{"formula": "L10 FeNi", "case": "-2% uniaxial strain along [110]", "experimental value": "unstrained FeNi (P4/mmm): volume = 11.49 Å³/atom (diffraction)", "xc": "EAM (force field)", "atomic volume [Å³ per atom]": 10.3}
{"formula": "cubic RbNiF3", "sg": "Pm-3m, No. 221", "experimental value": "RbNiF3 (P63/mmc): Debye temperature = 325 K (single crystal, calorimetric, low temperature, lattice part after subtracting calculated spin-wave specific heat, ac calorimetry)", "xc": "SevenNet-l3i5 (machine-learned potential)", "elastic-constant Debye temperature TD [K]": 409.8}
{"formula": "Pb2HfTaO6", "sg": "P4/mmm, No. 123", "case": "-1% biaxial strain in the (001) plane", "xc": "PET-OMAD-S (machine-learned potential)", "atomic volume [Å³ per atom]": 13.3}
{"formula": "TiBiFe2O6", "sg": "R3", "case": "at 9 GPa", "xc": "GGA-PBE", "atomic volume [Å³ per atom]": 11.1}
{"formula": "SnSSe", "sg": "P63mc", "case": "on the lattice of MoSSe", "xc": "PBE+D3(BJ)", "average nearest-neighbor distance [Å]": 2.637, "⟨dNN⟩ (Sn site, 6-fold coordination) [Å]": 2.684}
{"formula": "SiO2", "sg": "Cmce, No. 64", "case": "+1.5% uniaxial strain along [010]", "experimental value": "SiO2 (P3221): optical gap = 8.5 eV (the onset of absorption, not the exciton's peak, at 80 K, by optical absorption, on a single crystal)", "xc": "MS2", "calculated band gap [eV]": 5.81}
{"formula": "SnSiGe2", "sg": "P-4m2", "xc": "r²SCAN", "elastic-constant Debye temperature TD [K]": 350.2}
{"formula": "MgCdZn2O4", "sg": "Amm2", "xc": "PBEsol+D3", "electron effective mass m* [m₀]": 0.18}
{"formula": "MoVS2Se2", "sg": "P-6m2, No. 187", "case": "+2.4% biaxial strain in the (0001) plane", "xc": "SCAN", "maximum local spin moment [Bohr magnetons]": 1.132}
{"formula": "Bi2RuAlO6", "sg": "P4/mmm, No. 123", "xc": "MACE-MPA-0 (machine-learned potential)", "atomic volume [Å³ per atom]": 11.8}
{"formula": "CdPbAs2", "sg": "P-4m2", "case": "at 4 GPa", "xc": "SCAN", "remark": "doubtful", "average DOS within approximately ±0.2 eV of the Fermi level [states/eV per atom]": 0.110}
{"formula": "Ge3C", "sg": "P3m1, No. 156", "xc": "MACE-MPA-0 (machine-learned potential)", "atomic volume [Å³ per atom]": 17.2}
{"formula": "Ga3AlP4", "sg": "P3m1", "case": "+1% uniaxial strain along [0001]", "xc": "GW (G₀W₀@PBEsol)", "calculated lowest direct band-gap energy E_dir [eV]": 2.372}
{"formula": "CdZnS2", "sg": "P-4m2, No. 115", "case": "-4.5% uniaxial strain along [100], other dimensions held", "xc": "Stillinger-Weber (force field)", "total energy per atom referenced to zero strain [meV atom⁻¹]": 18.41, "uniaxial stress σ (positive in tension) [GPa]": -5.743}
{"formula": "Pb2ZrTiO6", "sg": "P4mm", "case": "-3% biaxial strain in the (001) plane, other dimensions held", "xc": "GGA-PBE", "total energy per atom referenced to zero strain [meV atom⁻¹]": 24.61, "direction-averaged in-plane stress σip (positive for tension) [GPa]": -9.839}
{"formula": "CdZn4S4Se", "sg": "R3m, No. 160", "case": "+2.25% shear strain between [1-100] and [0001]", "xc": "PET-OMat-S (machine-learned potential)", "total energy per atom referenced to zero strain [meV atom⁻¹]": 0.875, "stress in shear [GPa]": 0.559}